## Ga3P3Te4Se2 [P-1, triclinic]
HSE06 hybrid DFT results
calculated band gap: 0.0 eV

## BaGa2Te4 [Cccm, orthorhombic]
HISS results
calculated band gap: 1.6 eV

## Au2Al3 [P-3m1, trigonal], on the lattice of Pt2Al3
WC results
calculated band gap: 0.0 eV

## orthorhombic SnS [Pnma, orthorhombic]
LAK results
calculated band gap: 1.3 eV
observed: band gap = 1.05 eV (alpha-SnS, orthorhombic Pnma)

## Ba3LaO4 [C2/m, monoclinic], -1.5% biaxial strain in the (001) plane
HSE06 hybrid DFT results
calculated band gap: 0.0 eV

## Al3PAs2 [P3m1, trigonal]
SCAN results
calculated band gap: 1.7 eV

## ZnAlAsO [Pca21]
HSE06 hybrid DFT results
calculated band gap: 1.5 eV

## ordered Sn0.25Si0.25Ge0.5 [Pmm2, orthorhombic]
HSE06 hybrid DFT results
remark: doubtful: the gap is so narrow that the bands may be crossed or inverted
calculated band gap: 0.1 eV

## TaSi [Pnma], +1% uniaxial strain along [001]
LDA (VWN) results
calculated band gap: 0.0 eV

## Hf2SnPtSe8 [P2/m], -2.4% uniaxial strain along [100]
vdW-DF-cx results
calculated band gap: 0.0 eV

## ordered InSe0.75S0.25 [R3m, rhombohedral], at 2 GPa
HLE17 results
calculated band gap: 1.0 eV

## Li2PbSnS2Se2 [C2, monoclinic]
DD-r2SCANH+SOC results
calculated band gap: 2.2 eV